According to vdW-DF2, titanium disulphide (No. 194) has a bulk modulus K of 38 GPa. In the lab, TiS2 (P-3m1) shows a bulk modulus of 45.9 GPa (by x-ray diffraction under pressure).
According to MACE-MPA-0 (machine-learned potential), Ti5CuNi2 (No. 123) has a volume of 14.4 Å^3/atom.
According to HSE06, Y3GaSe4S2 (No. 1) (+3.6% biaxial strain in the (001) plane) has a computed lowest direct band-gap energy E_dir of 2.571 eV.
At the r²SCAN level, K2RuF6 (No. 164) shows a volume of 14.6 Å^3/atom.
According to PBEsol, Gd3Si7 (No. 65) has a bulk modulus K of 88 GPa.
According to r2SCAN+rVV10, Pt5PbP (P4/mmm) (-1.2% biaxial strain in the (110) plane) has a volume of 16.0 Å^3/atom.
At the HSE06 level, CsTiSe2 (No. 15) (remark: doubtful) shows a directionally averaged hole effective mass (harmonic mean) of 3.860 m_e.
According to vdW-DF2, RuCo3 (No. 123) (on the lattice of MnCo3) has a N(E) within ~0.2 eV of E_F of 1.675 states/eV per atom, an electron spin polarization in an energy window around E_F of -42.14 % and a max. atomic spin moment m_s of 1.697 μB.
According to r²SCAN, BaAgPbGa2 (Imm2) has a formation energy from the elements of -0.38 eV per atom.
At the MACE-MPA-0 (machine-learned potential) level, 2H-silver aluminium oxide shows a volume of 11.5 Å^3/atom. When it is measured, the volume is 11.09 Å³/atom (diffraction).
At the r²SCAN level, ScIn2SiSe2 (No. 15) (at 1 GPa) shows an a of 6.893 Å, a b of 12.48 Å, a c-axis length of 6.761 Å, a ρ of 5.520 g/cm3, a mean distance to the closest neighbouring atom of 2.713 Å and a ⟨d⟩ from the Se site to its 6 NNs of 2.909 Å.
At the r²SCAN level, Ga3P2As (No. 71) (on the lattice of In3P2As) shows a mean distance to the closest neighbouring atom of 2.649 Å and a ⟨d⟩ from the Ga site to its 6 NNs of 2.784 Å.
According to mTASK, C2H6Mg (No. 14) has a computed lowest direct band-gap energy E_dir of 7.136 eV.
According to PBEsol, Sc2V2SiGe (No. 107) has a volume of 16.4 Å^3/atom.
According to r²SCAN, PbZnSe2 (No. 123) has a formation energy from the elements of -0.42 eV per atom.
At the PET-MAD-S 1.6+D3(BJ) (machine-learned potential) level, SeS (P1) (+3% biaxial strain in the (001) plane, other dimensions held) (remark: doubtful: it relaxed to a cell whose proportions differ from the given one's by over 8%) shows a ΔE vs. the undeformed cell of 2.070 meV per atom and a direction-averaged in-plane stress σ_ip (positive for tension) of 0.374 GPa.
According to PBEsol+SOC, TaV5Rh2 (No. 115) (+1% biaxial strain in the (001) plane) (remark: doubtful: the average over energy may be far from the value at the Fermi level itself, and can even change the other way) has a N(E) within ~0.2 eV of E_F of 0.859 states/eV per atom.
At the r²SCAN level, cesium metaniobate (No. 99) (remark: doubtful) shows an electron band mass of 0.53 m_e.
At the evGW0@r2SCAN level, SnBi2PbO6 (R3) (on the lattice of FeBi2PbO6) shows a computed lowest direct band-gap energy E_dir of 2.988 eV.
According to HSE06+D3(BJ), C6Cl4S4 (No. 14) has an electron band mass of 1.30 m_e.
At the PET-OMat-S (machine-learned potential) level, Sr3Cd2SnGe (No. 44) shows a volume of 32.5 Å^3/atom.
At the r²SCAN level, BaSrBi4O12 (No. 12) (-0.8% biaxial strain in the (001) plane) shows an a of 12.36 Å, a b of 9.636 Å, a c-axis length of 5.637 Å, a ρ of 6.915 g/cm3, a mean distance to the closest neighbouring atom of 2.166 Å and a minimum first-shell distance around Bi of 2.099 Å.
At the BLYP level, HfZr2N (No. 65) shows a N(E) within ~0.2 eV of E_F of 0.550 states/eV per atom and a Fermi-surface average of v_F of 3.735 10⁵ m/s.
At the r²SCAN level, Mg2PN3 (Cmc21) shows a bulk modulus K of 166 GPa.
At the r²SCAN level, Hg3Mg3SSe5 (No. 156) shows a frequency of the lowest Γ-point optical mode (negative values denote imaginary frequencies) of 17.78 cm-1.
At the PET-OMat-S+D3(BJ) (machine-learned potential) level, C2H2N4O12 (P21/c) (-2.4% biaxial strain in the (010) plane) shows a ΔE vs. the undeformed cell of 0.750 meV per atom and a direction-averaged in-plane stress σ_ip (positive for tension) of -0.422 GPa.
At the PBEsol level, In2Al3AsP4 (R3m) (-1.6% biaxial strain in the (0001) plane) shows a volume of 22.3 Å^3/atom.
At the r²SCAN level, tetragonal yttrium dicarbide (+3.6% shear strain between [100] and [001]) shows a N(E) within ~0.2 eV of E_F of 0.246 states/eV per atom, a Fermi-surface average of v_F of 9.520 10⁵ m/s, a ΔE vs. the undeformed cell of 0.705 meV per atom and a shear stress of 0.440 GPa.
According to HSE06, RbNaAg2Te2 (No. 164) has a computed lowest direct band-gap energy E_dir of 1.270 eV.
According to r²SCAN, MnFe5Co2 (Pmmm) has a volume of 11.7 Å^3/atom.
According to HSE12, LaNi2Sb2 (No. 139) has a N(E) within ~0.2 eV of E_F of 0.262 states/eV per atom.
At the optPBE-vdW level, K2LiBi (No. 63) shows a computed lowest direct band-gap energy E_dir of 0.551 eV.